{"compound": "W₂LuNaO₈", "space_group": "I4̄", "method": "r2SCAN", "V/N [Å³/atom]": 12.3}
{"compound": "ThPtBe", "space_group": "P213", "method": "r2SCAN", "V/N [Å³/atom]": 19.9}
{"compound": "orthorhombic IrSi", "lab value": "volume 13.99 Å³/atom (diffraction)", "method": "r2SCAN", "V/N [Å³/atom]": 14.1}
{"compound": "Ta₂BCl₂", "space_group": "P3̄m1", "method": "r2SCAN", "V/N [Å³/atom]": 17.9}
{"compound": "LaKF₄", "space_group": "P4/mmm", "method": "r2SCAN", "V/N [Å³/atom]": 17.1}
{"compound": "GaMg₃N₃", "space_group": "R3m", "method": "HSE06", "V/N [Å³/atom]": 12.1}
{"compound": "IrNbGe", "space_group": "Pnma", "lab value": "volume 15.52 Å³/atom (diffraction)", "method": "r2SCAN", "V/N [Å³/atom]": 15.6}
{"compound": "SnInAuPt", "space_group": "P3m1", "method": "r2SCAN", "V/N [Å³/atom]": 21.4}